Computed values

[HSE] ordered K0.5Na0.5BaB6Se (No. 20): theoretical band gap = 0.97 eV
[r2SCAN+U] K2V(PO4)2 (No. 147): theoretical band gap = 1.04 eV
[HSE] Sr2LaMoO5N (No. 36): theoretical band gap = 4.38 eV
[HSE] Na5Li(C2O4)3 (No. 1): theoretical band gap = 4.96 eV
[G0W0 with spin-orbit coupling] CsIn2SbSe2 (P-4m2): theoretical band gap = 1.00 eV
[HSE] Li2ZrN2 (No. 164): theoretical band gap = 2.77 eV
[HSE] BiMn3(IO3)(SeO3)7 (No. 1): theoretical band gap = 1.91 eV
[HSE] LiGdHg16Be2Se20 (No. 1): theoretical band gap = 0.72 eV
[HSE] Zn3Ga2Sn2SiN8 (No. 7): theoretical band gap = 2.43 eV
[r²SCAN] ScCu14Al (No. 25): theoretical band gap = 0.00 eV
[HSE] Cs2HfI6 (Fm-3m): theoretical band gap = 3.03 eV
[r2SCAN+rVV10] Ge17Se2 (P21/m): theoretical band gap = 0.43 eV
[HSE] (NH4)6Rb3Mg7Ru2F27 (No. 148): theoretical band gap = 4.16 eV
[HSE] AlPS4 (No. 82): theoretical band gap = 3.59 eV
[r2SCANh] La9Ta2PoO21 (No. 1): theoretical band gap = 1.89 eV
[r2SCAN+rVV10] Li3VO4 (I-42m): theoretical band gap = 4.46 eV [experiment: Li3VO4 (Pmn21): optical gap 3.87 eV (single crystal, UV-visible transmission edge)]
[HSE] Mg4Sb2O9 (No. 165): theoretical band gap = 3.93 eV
[HSE06+D3] ordered In0.25Ga0.5Al0.25As (No. 121): theoretical band gap = 1.58 eV
[r2SCAN+rVV10] ScTaO4 (No. 14): theoretical band gap = 3.15 eV
[HSE] Sr4ON2 (P2/m): theoretical band gap = 0.00 eV
[HSE] ordered NaMo3Se1.5S1.5 (No. 147): theoretical band gap = 0.33 eV
[HSE] Sr4HgAs2S2 (No. 139): theoretical band gap = 0.80 eV
[r²SCAN] KZr2N3 (I4/mmm): theoretical band gap = 1.56 eV
[optB86b-vdW] KMg4SbTe3 (No. 164): theoretical band gap = 1.09 eV